Calculated properties

1. VPtSe4 (P2/m): LDA net magnetic moment 0.20 μB/atom
2. iron silicide (FeSi) (P2₁3), on the lattice of OsSi: WC net magnetic moment 0.52 μB/atom; vs experiment: unstrained FeSi (phase not stated): saturation moment per atom 0.1 μB (5 K, disordered alloy, per Fe atom, magnetisation measurements)
3. MnPd₅Ni₆ intermetallic (P4/mmm): WC net magnetic moment 0.74 μB/atom
4. vanadium tin sulfide (VSnS₄) (P3m1), -1% biaxial strain in the (0001) plane: PBE+D3(BJ) net magnetic moment 0.17 μB/atom
5. manganese cobalt mercury oxide (Mn₆CoHgO₁₂) (R3̄): r2SCAN net magnetic moment 1.27 μB/atom
6. Cd4Mn7CoO16 (P-4m2): PBE+U net magnetic moment 1.07 μB/atom
7. cubic SrRuO3 (Pm-3m), at 7.5 GPa: r2SCAN net magnetic moment 0.41 μB/atom; vs experiment: SrRuO3 (orthorhombic distorted perovskite (GdFeO3 type), Pnma) at ambient pressure: saturation moment per atom 0.28 μB (high-field magnetization)
8. cesium sodium iron fluoride (Cs₃NaFe₂F₈) (C2): PBE+U net magnetic moment 0.57 μB/atom
9. vanadium niobium oxide (VNbO₄) (P2₁/c): vdW-DF net magnetic moment 0.33 μB/atom
10. lithium molybdenum iron phosphide (Li₄MoFe₃P₄) (Amm2): PBEsol net magnetic moment 0.23 μB/atom
11. TiTaO4 (P-4m2): optB86b-vdW+U net magnetic moment 0.17 μB/atom
12. scandium ruthenium iron carbide (Sc₂Ru₃Fe₃C₂) (P4̄m2): r2SCAN net magnetic moment 0.62 μB/atom